Computed values

| crystal | space group | case | method | remark | result | observed |
|---|---|---|---|---|---|---|
| ZrTiO4 | #4 | (100)-oriented surface, film 4.8 angstroms in thickness | DFT-PBE | doubtful: it includes the strain energy of another functional's geometry | surface energy per unit area 1.14 J/m² | - |
| InTe | #140 | - | DFT-PBE | doubtful: it includes the strain energy of another functional's geometry | heat of formation -0.27 eV per atom | formation enthalpy -17.2 kcal/mol (298 K) |
| SrIn2 | - | (10-10) surface slab, approx. thickness 9 Å, Mg instead of the outermost In | DFT-PBEsol | - | ⟨d_NN⟩ 3.169 Å; height difference Δz between the highest and lowest atoms 7.757 Å; substituent–host nearest-neighbor distance in the film 3.109 Å | - |
| ZrSnS4 | P2/m | - | MACE-MPA-0+D3(BJ) (machine-learned potential) | - | lowest q = 0 optical phonon frequency ν_opt (minus sign if imaginary) 61.34 cm-1 | - |
| wurtzite CdS | P63mc | (11-20) surface, 4.1 Å film | DFT-PBEsol | - | IP 6.16 eV | CdS (P63mc): ionisation energy 7.26 eV (photoemission) |
| tetragonal PbTiO3 | - | - | DFT-r2SCAN | doubtful: it relaxed to a cell whose proportions differ from the given one's by over 8% | average volume per atom 12.9 Å3/atom | volume 12.66 Å³/atom (90 K, diffraction) |
| YFePt4 | #187 | - | SevenNet-0 (machine-learned potential) | - | K_0 162 GPa | - |
| Mg2GeSiN4 | #7 | O-for-N substitution (site 4 of 4), 1 of 16 replaced | DFT-PBE | - | total magnetization of the cell 1 μB; maximum atom-resolved spin moment 0.662 μB | - |
| Hf2SnGeO8 | #119 | - | PW91 | - | computed band gap E_g 3.27 eV | - |
| MgCdZn6O8 | Cm | - | DFT-PBE | - | mean bond length at the Cd site for 4-fold coordination 2.178 Å; mean bond length at the Mg site for 4-fold coordination 2.004 Å | - |
| Cd4Te3S | #221 | - | PET-OMat-S (machine-learned potential) | - | average volume per atom 27.0 Å3/atom | - |
| Ge5SiN8 | #216 | C-for-N substitution (next to 4 Ge), 3.12% C doping | DFT-PBEsol | - | a-axis lattice constant 8.183 Å; mean dopant–neighbour distance over the 4 closest atoms 1.971 Å; atomic volume change ΔΩ/Ω_0 0.527 % | - |
| wurtzite CdTe | #186 | (10-10)-oriented surface, film 12.1 angstroms in thickness | DFT-PBE | - | IP 5.31 eV | CdTe (F-43m): ionisation energy 5.8 eV |
| KCu4S3 | #123 | P-for-S substitution (8-fold site), 1 of 12 replaced | vdW-DF-cx | doubtful: it includes the strain energy of another functional's geometry | substitution energy 0.35 eV | - |
| orthorhombic CsAlH4 | - | - | DFT-r2SCAN | doubtful: it includes the strain energy of another functional's geometry | heat of formation -0.30 eV per atom | CsAlH4 (phase not stated): formation enthalpy -164.8 kJ/mol, or -0.2847 eV/atom (single crystal) |
| gamma-Ir2Zn11 | - | neutral Ir vacancy, 26-atom supercell | DFT-PBE | - | near-Fermi-level density of states (DOS, window half-width ≈ 0.4 eV) 0.254 states/eV per atom | - |
| ZnF2 | - | (001) surface slab, approx. thickness 8 Å, Hg instead of the outermost Zn | DFT-PBEsol | doubtful | electron affinity (EA) 4.59 eV | - |
| ZrTi3O8 | #21 | - | DFT-PBE | - | a-axis lattice constant 5.448 Å; b-axis lattice constant 10.03 Å; lattice parameter c 5.456 Å; crystallographic density D_x 4.042 g/cm³; ⟨d_NN⟩ 1.956 Å; mean bond length at the Ti site for 6-fold coordination 1.980 Å | - |
| NbWSe2Te2 | #156 | neutral antisite Se on the Te sublattice (next to 3 W), 24-atom supercell, elemental reference states | DFT-PBE | doubtful: it includes the strain energy of another functional's geometry | defect formation energy -0.87 eV | - |
| YTi2Ga4 | #139 | (101)-oriented surface, film 12.5 angstroms in thickness | DFT (LDA) | - | surface energy per unit area 1.62 J/m² | - |
| Mg3SbBi | #156 | ε_biaxial = -0.8%, strain plane (0001) | DFT-PBEsol | - | computed E_gap (HOMO-LUMO) 0.057 eV | - |
| vacancy-ordered double perovskite Cs2PtI6 | - | - | DFT-PBE | - | computed band gap E_g 0.35 eV | optical gap 1.3 eV (powder, UV-vis-NIR with integrating sphere) |
| Hf2Se3Te | #11 | neutral Se vacancy (site 1 of 3), 24-atom supercell, elemental reference states | SevenNet-0+D3(BJ) (machine-learned potential) | - | defect formation energy 3.29 eV | - |
| Co | - | (111) film, about 8 Å thick, with Fe for the outermost Co | PW91 | - | net magnetic moment μ 2.01 μB per atom | - |
| Na3As-type Rb3As | P63/mmc | (0001) surface, 16.3 Å film | WC | - | electron affinity (EA) 0.78 eV | - |
| α-GeSe | #62 | nanosheet, 2-layer-thick film | DFT (LDA) | - | IP 4.43 eV | GeSe (orthorhombic (GeS-type, Pnma)): ionisation energy 5.47 eV (photoemission) |
| InBP2 | #160 | - | PET-MAD-S 1.6 (machine-learned potential) | - | stiffness matrix element C44 49.13 GPa; Poisson's ratio ν_H in the Hill approximation 0.264; Vickers hardness (empirical model) 7.476 GPa; polycrystalline longitudinal sound velocity 5.998 km/s; transverse sound velocity v_t of the polycrystalline aggregate 3.398 km/s; elastic Debye temperature θ_D 428.0 K | - |
| Ga3P2Sb | #156 | - | DFT (LDA) | - | a-axis lattice constant 3.972 Å; lattice parameter c 9.759 Å; crystallographic density D_x 4.893 g/cm³; ⟨d_NN⟩ 2.377 Å; minimum distance between any two atoms 2.322 Å | - |
| VSn2S3Se3 | #8 | - | PBE+D3(BJ) | - | heat of formation -0.50 eV per atom | - |
| NiAs-type CrSb | - | (10-10)-oriented surface, film 3.5 angstroms in thickness | DFT (LDA) | - | work function φ 4.88 eV | - |
| Tl4SeS3 | #42 | - | LAK | - | computed band gap E_g 0.92 eV | - |
| trigonal GeSb2Te4 | - | nanosheet, 2-layer-thick film | rev-vdW-DF2 | - | computed direct gap E_g,dir 0.419 eV | - |